1. Zn2SnPbAs2Sb2 in C2: vdW-DF2 volume 33.3 Å³ per atom
2. Ti2In2AgAl3 in #47: MACE-MPA-0 (machine-learned potential) volume 17.5 Å³ per atom
3. EuCoRuSi2 in I-4m2: DFT-PBEsol volume 15.9 Å³ per atom
4. YSc2Al in #99: DFT-r2SCAN volume 24.4 Å³ per atom
5. Ir2Sb2TeS in P21: MACE-MPA-0+D3(BJ) (machine-learned potential) volume 20.3 Å³ per atom
6. Ta8Cr in #139: MACE-MPA-0 (machine-learned potential) volume 17.5 Å³ per atom
7. Ru2Si in Pnma: PET-OMat-S (machine-learned potential) volume 13.2 Å³ per atom
8. AlInGa6Te6S2 in #8: r²SCAN+D3(BJ) volume 28.7 Å³ per atom
9. CaLaSi2 in #63: r²SCAN+D3(BJ) volume 24.3 Å³ per atom
10. LaInO3 in P21/m: DFT-r2SCAN volume 16.3 Å³ per atom; vs experimental value: LaInO3 (Pnma): volume = 13.97 Å³/atom (295 K, diffraction)
11. MgZnSi2Sb2As2 in #5: r²SCAN+SOC volume 25.5 Å³ per atom
12. In6GaB3P4As6 in #5: MACE-MPA-0 (machine-learned potential) volume 22.6 Å³ per atom